Computed values

We ran r2SCAN+SOC on InGa2AlSb2As2 [Cm, monoclinic] and found that its calculated band gap is 0.41 eV.
When RbLiWO4 [I-4, tetragonal] (-3.6% uniaxial strain along [001], other dimensions held) is calculated with LDA, the calculated band gap is 5.25 eV.
When HfSn2S6 [R-3, rhombohedral] is calculated with GW (G0W0 from r2SCAN), the calculated band gap is 1.75 eV.
We ran DD-r2SCANH on Be2Sn2P3As [C2, monoclinic] (+1.2% biaxial strain in the (001) plane) and found that its calculated band gap is 1.48 eV.
When C54 RuAl2 is calculated with r2SCAN, the calculated band gap is 0.17 eV. Experimentally, it has a band gap of 0.3 eV (polycrystal, 95% dense, Arrhenius fit of resistivity above 500 K).
We ran r2SCAN on HfZr2GeC4 [P3m1] (on the lattice of HfZr2SiC4) and found that its calculated band gap is 0.92 eV.
When Cd4As5P3 [P2, monoclinic] is calculated with r2SCAN, the calculated band gap is 0.78 eV.
We ran DD-r2SCANH on NaGaSe2 [I-42d] and found that its calculated band gap is 3.50 eV.
When Ga3Al2P3As2 [Imm2, orthorhombic] (on the lattice of In3Al2P3As2) is calculated with HSE06, the calculated band gap is 1.40 eV.
We ran PBE0-1/3 on zinc-blende tin monocarbide and found that its calculated band gap is 2.66 eV.
We ran PBEsol on Zn4InGaO7 [P6_3/mmc, hexagonal] (+2.4% biaxial strain in the (0001) plane) and found that its calculated band gap is 0.97 eV. As measured, Zn4InGaO7 (amorphous) has an optical gap of 2.85 eV (298 K, nominal target composition, film Zn content differs, Tauc plot).
When CaAgP [P6_3/mmc, hexagonal] is calculated with r2SCAN, the calculated band gap is 0.43 eV.
When RbMgCl3 (rubidium magnesium trichloride) [Pm-3m, cubic] (-0.5% biaxial strain in the (110) plane) is calculated with r2SCAN, the calculated band gap is 5.19 eV.
When CdAlInGeSbAs3 [P1] is calculated with HSE06, the calculated band gap is 0.81 eV.
We ran HSE06 on PbGe7 [R3, rhombohedral] and found that its calculated band gap is 0.00 eV.
When TaW3Mo4 [Pmmm] (+1.5% biaxial strain in the (100) plane) is calculated with r2SCAN, the calculated band gap is 0.00 eV.